Calculated properties

Within DFT-PBEsol, ordered Hf0.25Zr0.375Ti0.375Si (Pmm2, No. 25) is found to have a formation energy from the elements of -0.58 eV per atom.

AlTi2Hf2N5 (Imm2, No. 44) was studied in DFT (LDA) (remark: doubtful: it includes the strain energy of another functional's geometry), where its formation energy from the elements equals -1.99 eV per atom.

WSbBi (Pmn2_1, No. 31) was studied in PET-OMAD-S (machine-learned potential) (remark: doubtful: it relaxed to a cell whose proportions differ from the given one's by over 8%), where its formation energy from the elements equals 0.52 eV per atom.

Within PBEsol+D3, SrCO3 (Pnma, No. 62) (remark: doubtful: it includes the strain energy of another functional's geometry) is found to have a formation energy from the elements of -2.38 eV per atom. In experiments on SrCO3 (Pnma), the formation enthalpy is -1220.1 kJ/mol (298 K).

Within DFT (LDA), ordered InP0.625As0.375 (Pm, No. 6) is found to have a formation energy from the elements of -0.20 eV per atom.

Within MACE-MPA-0 (machine-learned potential), Fe3CoPtNi (P4mm) is found to have a formation energy from the elements of -0.06 eV per atom.

Within PET-OMat-S (machine-learned potential), LiZnN (P-43m) is found to have a formation energy from the elements of -0.25 eV per atom. In experiments on LiZnN (F-43m), the formation enthalpy is -137 kJ/mol (powder, high-temperature oxide melt drop solution calorimetry).

Within DFT (r2SCAN), SnGe2S3 (Cm, No. 8) is found to have a formation energy from the elements of -0.25 eV per atom.

cubic Ca3PCl3 was studied in DFT-PBEsol, where its formation energy from the elements equals -2.08 eV per atom.

HfSiO4 (I-4m2) was studied in DFT (r2SCAN) (remark: doubtful: it includes the strain energy of another functional's geometry), where its formation energy from the elements equals -3.07 eV per atom. Experiment gives HfSiO4 (I41/amd) a formation enthalpy of -2050 kJ/mol (powder, 298 K, drop solution calorimetry).

C15 Ir2La was studied in WC (remark: doubtful: it includes the strain energy of another functional's geometry), where its formation energy from the elements equals -0.68 eV per atom.

Within DFT (r2SCAN), CrCdSSe (R3m, No. 160) (remark: doubtful: it includes the strain energy of another functional's geometry) is found to have a formation energy from the elements of -0.67 eV per atom.

ordered PbZr0.5Ti0.5O3 (P4/mmm, No. 123) was studied in DFT (LDA) (remark: doubtful: it includes the strain energy of another functional's geometry), where its formation energy from the elements equals -2.66 eV per atom.

Within MACE-MPA-0 (machine-learned potential), NiCo2Ge2Si (P3m1, No. 156) (remark: doubtful: it relaxed to a cell whose proportions differ from the given one's by over 8%) is found to have a formation energy from the elements of -0.13 eV per atom.

Within PBE+D3(BJ), BiKO2 (R-3m, No. 166) is found to have a formation energy from the elements of -1.37 eV per atom.

rhombohedral BiAlO3 (R3c) was studied in DFT-PBE, where its formation energy from the elements equals -2.08 eV per atom.